compound & space group & system & method & result & experimental value \\
\hline
InSb3Te6 & Pm & - & PBE+D3(BJ) & lattice constant a 7.342 Å; lattice constant b 4.289 Å; lattice constant c 10.15 Å; density 6.641 g/cm³; mean distance to the nearest neighbour 2.997 Å; β of the conventional cell 102.9 ° & - \\
Ge$_2$As$_2$Te$_5$ & #164 & bismuth substitutional on tellurium (Bi$_{\mathrm{Te}}$) (next to 6 Ge), 5% Bi substitution & rev-vdW-DF2 & lattice constant a 4.141 Å; lattice constant c 16.63 Å; mean distance from the doped site to its 6 nearest neighbours 2.958 Å; change in volume per atom -0.540 % & - \\
Fe2CoNiB4 & Pm & Cu substituting for Fe (site 1 of 2), 12.5% Cu & DFT (PBEsol) & lattice constant a 3.927 Å; lattice constant b 3.031 Å; lattice constant c 5.161 Å; mean distance from the doped site to its 7 nearest neighbours 2.166 Å; change in volume per atom 0.264 % & - \\
Pd (palladium) & #63 & - & DFT (PBEsol) & lattice constant a 2.714 Å; lattice constant b 4.716 Å; lattice constant c 4.563 Å; density 12.10 g/cm³; mean distance to the nearest neighbour 2.714 Å; mean distance from Pd to its 12 nearest neighbours 2.744 Å & Pd (fcc, Fm-3m): density 11.99 g/cm³ (293 K) \\
Cd3SSeTe & Imm2 & - & DFT (PBE) & lattice constant a 4.427 Å; lattice constant b 4.429 Å; lattice constant c 18.64 Å; density 5.232 g/cm³; mean distance to the nearest neighbour 2.671 Å; shortest distance between two atoms 2.604 Å & - \\
EuB6 & Pm-3m & Na substituting for Eu, 1 in 4 & DFT (PBEsol) & lattice constant a 4.133 Å; mean distance from the doped site to its 24 nearest neighbours 3.034 Å; change in volume per atom 0.376 % & - \\
Li2ClI & R-3m & - & DFT (PBE) & lattice constant a 3.987 Å; lattice constant c 19.34 Å; density 3.298 g/cm³; mean distance to the nearest neighbour 2.758 Å; shortest distance between two atoms 2.702 Å & - \\
SnGe3Si2N8 & Pm & - & DFT (PBEsol) & lattice constant a 7.965 Å; lattice constant b 3.085 Å; lattice constant c 8.087 Å; β of the conventional cell 119.3 ° & - \\
GaIn$_2$N$_3$ & #156 & tin substitutional on gallium (Sn$_{\mathrm{Ga}}$) (site 1 of 2), 1/6 substitution & DFT (PBEsol) & lattice constant a 3.434 Å; lattice constant c 16.81 Å; mean distance from the doped site to its 4 nearest neighbours 2.141 Å; change in volume per atom 2.075 % & - \\
SnGe$_2$SeTe$_2$ & #156 & - & DFT (PBE) & lattice constant a 4.230 Å; lattice constant c 10.94 Å & - \\
Al$_3$Ga$_2$As$_4$Sb & #8 & zinc substitutional on aluminum (Zn$_{\mathrm{Al}}$) (next to 3 As and 1 Sb), 1/9 substitution & DFT (PBEsol) & lattice constant a 7.043 Å; lattice constant b 4.069 Å; lattice constant c 16.92 Å; mean distance from the doped site to its 4 nearest neighbours 2.484 Å; change in volume per atom -0.581 % & - \\
alpha-tin monosulfide & #62 & - & rVV10 & lattice constant a 11.52 Å; lattice constant b 4.066 Å; lattice constant c 4.436 Å; density 4.818 g/cm³; mean distance to the nearest neighbour 2.682 Å; mean spacing of the layers 5.761 Å & a = 11.188, b = 3.977, c = 4.318 Å (295 K, powder XRD, on the paper's own axes), density 5.08 g/cm³ (orthorhombic) \\
VLiCs$_2$S$_4$ & #70 & - & DFT (PBEsol) & lattice constant a 5.829 Å; lattice constant b 13.64 Å; lattice constant c 24.02 Å; density 3.143 g/cm³; mean distance to the nearest neighbour 2.522 Å; shortest distance between two atoms 2.148 Å & a = 5.832, b = 13.61, c = 24.177 Å (X-ray diffraction, on the paper's own axes) \\
WTi & #65 & - & DFT (PBEsol) & lattice constant a 3.137 Å; lattice constant b 4.504 Å; lattice constant c 4.426 Å; density 12.30 g/cm³; mean distance to the nearest neighbour 2.713 Å; shortest distance between two atoms 2.713 Å & - \\
NaTlO2 & R-3m & In substituting for Tl, 1 in 7 & DFT (PBEsol) & lattice constant a 3.349 Å; lattice constant c 16.49 Å; mean distance from the doped site to its 6 nearest neighbours 2.216 Å; change in volume per atom -1.169 % & - \\
AlB2-type hafnium diboride & - & - & DFT (r2SCAN) & lattice constant a 3.133 Å; lattice constant c 3.478 Å & a = 3.142, c = 3.477 Å (AlB2 type) \\
Tl$_3$Cl$_2$I & #187 & - & DFT (PBE) & lattice constant a 4.595 Å; lattice constant c 12.40 Å & - \\
Sc$_3$LaN$_4$ & #65 & - & DFT (PBE) & lattice constant a 6.734 Å; lattice constant b 9.484 Å; lattice constant c 3.337 Å & - \\
TiNbRu2 & Fm-3m & - & DFT (r2SCAN) & lattice constant a 6.233 Å; density 9.408 g/cm³; mean distance to the nearest neighbour 2.699 Å; shortest distance between two atoms 2.699 Å & - \\
W$_2$Nb$_5$TiC$_4$ & #6 & - & DFT (PBEsol) & lattice constant a 4.847 Å; lattice constant b 3.056 Å; lattice constant c 10.69 Å; density 9.734 g/cm³; mean distance to the nearest neighbour 2.138 Å; β of the conventional cell 90.00 ° & - \\
B$_5$AlSb$_6$ & #156 & tin substitutional on boron (Sn$_{\mathrm{B}}$) (site 3 of 5), 1/20 substitution & DFT (PBEsol) & lattice constant a 3.801 Å; lattice constant c 19.18 Å; mean distance from the doped site to its 4 nearest neighbours 2.661 Å; change in volume per atom 3.331 % & - \\
Re2C & P63/mmc & - & DFT (r2SCAN) & lattice constant a 2.850 Å; lattice constant c 9.861 Å & a = 2.842, c = 9.858 Å (powder XRD) \\
AlB3N2P2 & Cm & - & DFT (r2SCAN) & lattice constant a 11.28 Å; lattice constant b 3.045 Å; lattice constant c 5.299 Å; density 3.074 g/cm³; mean distance to the nearest neighbour 1.749 Å; β of the conventional cell 117.5 ° & - \\
chalcopyrite NaPN$_2$ & #122 & - & DFT (PBEsol) & lattice constant a 4.967 Å; lattice constant c 7.011 Å; density 3.148 g/cm³; mean distance to the nearest neighbour 1.833 Å; mean distance from P to its 4 nearest neighbours 1.644 Å & a = 4.972, c = 6.976 Å (diffraction) \\